[MGGAC] CsGeSbI6 in P312, trigonal: computed band gap = 3.04 eV
[mTASK] Hf3ZrO8 in P-43m: computed band gap = 6.08 eV
[SCAN0] CoZnI3Br in P1, triclinic: computed band gap = 4.42 eV
[DFT-r2SCAN] Cd2Zn4SeS5 in P1, triclinic, under uniaxial strain of +2% in the [001] direction: computed band gap = 1.95 eV
[DFT-PBEsol] scandium aluminum nitride (ScAl3N4) in Amm2, orthorhombic, under 20 GPa pressure: computed band gap = 2.73 eV
[DFT-HSE06] HgSiS in Pmn21, orthorhombic: computed band gap = 0.00 eV
[r2SCAN+D3(BJ)] NaRa2O6Br in Fm-3m, cubic, lattice fixed to that of NaRa2O6I: computed band gap = 1.25 eV
[DFT-r2SCAN] Pt6MgAl in Fm-3m: computed band gap = 0.00 eV
[DFT-HSE06] lithium scandium tin oxide (LiScSn2O6) in R3, rhombohedral, under uniaxial strain of -1.2% in the [0001] direction: computed band gap = 4.50 eV
[DFT-PBEsol] intermetallic YTiRuAg in P4mm, tetragonal, lattice fixed to that of YScRuAg: computed band gap = 0.00 eV
[r2SCAN+SOC] ruthenium boride (RuB2) in Pmmn, orthorhombic, -1% biaxial strain parallel to (100): computed band gap = 0.00 eV [lab value: unstrained RuB2 (Pmmn): band gap = 0 eV (a metal, no gap)]
[HSE06+D3(BJ)] 3R-NbS2 in R3m, rhombohedral, sheared by +1.5% between the [11-20] and [1-100] axes: computed band gap = 0.00 eV [lab value: unstrained NbS2 (2H, P63/mmc): band gap = 0 eV (a metal, no gap)]
[DFT-HSE06] intermetallic NiCu3 in C2/m, monoclinic: computed band gap = 0.00 eV [lab value: Cu0.75Ni0.25 (alloy, Fm-3m): band gap = 0 eV (metallic, no gap)]
[r2SCAN-L] CdZn4Se2Te3 in R3m, rhombohedral, under uniaxial strain of -2% in the [1-100] direction: computed band gap = 0.44 eV
[DFT-r2SCAN] Ga3Al2BAs6 in P3m1, +1.6% biaxial strain in the (0001) plane: computed band gap = 0.25 eV
[MS-PBEl] calcium scandium titanium oxide (CaSc2TiO6) in R3, rhombohedral: computed band gap = 3.82 eV